DFT results

cubic BAs (F-43m), (110) surface, 16.9 Å film by HSE06@PBE → ionization potential 5.43 eV
Mg2NiAu4 (I4/mmm) by r²SCAN → N(E) within ~0.4 eV of E_F 0.297 states/eV per atom
Ti4Nb3N7 (C2/m), neutral C interstitial, 42-atom cell, from the pure elements by HSE06 (remark: doubtful: it includes the strain energy of another functional's geometry) → defect formation energy 4.61 eV
Cs2HfBr5I (I4mm) by PET-OMat-S+D3(BJ) (machine-learned potential) → enthalpy of formation -1.91 eV per atom
tolbachite (CuCl2), 2D sheet, 2L by LDA → largest local spin magnetic moment μ_spin 0.459 μB
HfTi2C (Cmmm), (100) surface, 11.4 Å film by r²SCAN+SOC → surface formation energy 1.98 J/m2
V6RhCo (Pm-3), neutral point defect Va_Rh, 32-atom supercell, elemental reference states by HSE06 (remark: doubtful: it includes the strain energy of another functional's geometry) → defect formation energy 5.57 eV
LiZn2AlO4 (I-42m) by HSE06 → calculated max. energy gap near E_F 4.351 eV, calculated HOMO-LUMO energy gap ΔE_HL 4.351 eV
Ti8AlC4 (I4/m), neutral point defect Va_Ti (site 1 of 2), calculated in a cell of 26 atoms by r²SCAN → N(E) within ~0.4 eV of E_F 0.631 states/eV per atom
kesterite Cu2ZnGeS4, point defect Pb_Ge, substituted fraction x = 1/4 by TM → calculated max. energy gap near E_F 0.218 eV, calculated HOMO-LUMO energy gap ΔE_HL 0.218 eV; vs experimental value: undoped Cu2ZnGeS4 (I-4): band gap 2.07 eV (300 K, optical transmission)
La2BiO2 (I4/mmm), Li substituting for Bi, 1 in 5 by vdW-DF3-opt1 (remark: doubtful: it includes the strain energy of another functional's geometry) → substitutional energy 1.43 eV
Rh4PtAl5 (P4/mmm) by PET-OMat-S (machine-learned potential) → B_0 187 GPa